| formula | space group | functional | remark | result | experiment |
|---|---|---|---|---|---|
| Si2AsP | P-6m2 | HSE06 | - | calculated minimum direct energy gap 2.22 eV | - |
| rhombohedral NaMo₃Tc₃Te₃Se₃S₂ | R3, #146 | HSE06 | - | calculated minimum direct energy gap 1.71 eV | - |
| trigonal SrZn₂As₂ | P3̄m1, #164 | HSE06 | - | calculated minimum direct energy gap 1.15 eV | - |
| ZnBe2Te3 | Imm2 | r2SCAN | - | calculated minimum direct energy gap 2.56 eV | - |
| orthorhombic zinc diarsenide (ZnAs₂) | Pna2₁, #33 | r2SCANh | - | calculated minimum direct energy gap 1.92 eV; bandgap calculated with spin–orbit coupling (SOC) 1.74 eV; ρ_calc 5.12 g/cc; ΔE vs. competing phases 6 meV/atom | ZnAs2 (P21/c): band gap = 0.92 eV; ZnAs2 (monoclinic, P21/c): band gap = 1.05 eV (exciton optical spectroscopy), density = 4.94 g/cm³ |
| trigonal MgZn₂Se₂S | P3m1, #156 | r2SCAN | - | calculated minimum direct energy gap 2.27 eV | - |
| trigonal RbAu₃SnSi₂Te₆ | P3, #143 | r2SCAN+rVV10 | - | calculated minimum direct energy gap 0.94 eV | - |
| Bi2HfO4F2 | I4/mmm | HSE06 | - | calculated minimum direct energy gap 4.57 eV; ρ_calc 9.78 g/cc; ΔE vs. competing phases 40 meV/atom | - |
| rhombohedral BiSiSe₃ | R3̄, #148 | HSE06 | - | calculated minimum direct energy gap 1.30 eV | - |
| MgBeP2S6 | P-31c | HSE06+D3 | - | calculated minimum direct energy gap 3.63 eV; ρ_calc 2.62 g/cc; ΔE vs. competing phases 68 meV/atom | - |
| triclinic Ba₄ZrN₄ | P1̄, #2 | HSE06 | - | calculated minimum direct energy gap 1.85 eV | - |
| monoclinic Hf₂Se₃S₃ | Pm, #6 | HSE06+D3 | - | calculated minimum direct energy gap 1.19 eV; ρ_calc 6.73 g/cc; ΔE vs. competing phases 55 meV/atom | - |
| tetragonal SrHfTi₂O₇ | I4̄m2, #119 | HSE06 | - | calculated minimum direct energy gap 3.85 eV | - |
| higher manganese silicide Mn₄Si₇ | - | HSE06 | - | calculated minimum direct energy gap 1.36 eV | Mn4Si7 (P-4c2): smallest direct gap = 0.9 eV (film, optical absorption) |
| tetragonal Tl₂Pb₄Mg₃Ge₄S₁₆ | I4̄2d, #122 | HSE06 | - | calculated minimum direct energy gap 3.12 eV; ρ_calc 4.90 g/cc; ΔE vs. competing phases 27 meV/atom | - |
| triclinic Mg₃Cd₅Se₁₆ | P1, #1 | HSE06 | - | calculated minimum direct energy gap 2.08 eV | - |
| tetragonal zinc phosphide | - | HSE06 | - | calculated minimum direct energy gap 1.17 eV; ρ_calc 4.58 g/cc; ΔE vs. competing phases -80 meV/atom | band gap = 1.5 eV (300 K, direct), density = 4.55 g/cm³ (tetragonal, 286 K) |
| rhombohedral K₄Cd₄W₃MoTe₈Cl₁₂ | R3, #146 | HSE06 | - | calculated minimum direct energy gap 1.50 eV | - |
| trigonal SiN₂S₃O₁₄ | P321, #150 | HSE06 | - | calculated minimum direct energy gap 3.03 eV | - |
| rhombohedral SrSnN₂ | R3̄m, #166 | HSE06 | - | calculated minimum direct energy gap 2.24 eV | - |
| Ca2Sn3O8 | C2/m | HSE06 | - | calculated minimum direct energy gap 4.18 eV; bandgap calculated with spin–orbit coupling (SOC) 4.16 eV | - |
| trigonal Bi₆GeTe₉I₂ | P3̄m1, #164 | HSE06 | - | calculated minimum direct energy gap 0.98 eV | - |
| triclinic Ba₂La₂Nd₂Mg₃HfTa₂O₁₈ | P1̄, #2 | HSE06 | 4f levels left out | calculated minimum direct energy gap 5.68 eV | - |
| Tl2Zn3S4 | Ibam | HSE06 | - | calculated minimum direct energy gap 2.32 eV | - |
| 2H-molybdenum diselenide | P6₃/mmc, #194 | HSE06 | - | calculated minimum direct energy gap 1.87 eV | smallest direct gap = 1.47 eV (single crystal, optical absorption) |
| monoclinic Na₇BiMg₂HgTeO₁₂ | C2, #5 | HSE06 | - | calculated minimum direct energy gap 2.74 eV | - |
| orthorhombic PtSnO₄ | Pnma, #62 | HSE06 | - | calculated minimum direct energy gap 2.49 eV | - |
| cubic zirconium tungstate | P2₁3, #198 | HSE06 | - | calculated minimum direct energy gap 5.27 eV | band gap = 4.0 eV (powder) |
| tetragonal Be₁₈Si₅C₁₄ | P4̄m2, #115 | r2SCAN | - | calculated minimum direct energy gap 0.77 eV | - |
| Al2GeTe | I-42d | r2SCANh | - | calculated minimum direct energy gap 1.77 eV; bandgap calculated with spin–orbit coupling (SOC) 1.62 eV; ρ_calc 3.97 g/cc; ΔE vs. competing phases -10 meV/atom | - |
| rhombohedral HfSnS₃ | R3̄, #148 | HSE06 | - | calculated minimum direct energy gap 1.93 eV | - |
| rock-salt MgS | Fm-3m | HSE06 | - | calculated minimum direct energy gap 4.82 eV | - |